{"compound": "L12 PdFe3", "space_group": "Pm-3m", "system": "spins ferromagnetic", "method": "PBE", "cell volume per atom [A^3/atom]": 13, "observed": "PdFe3 (Pm-3m): volume 13.91 Å³/atom (diffraction)"}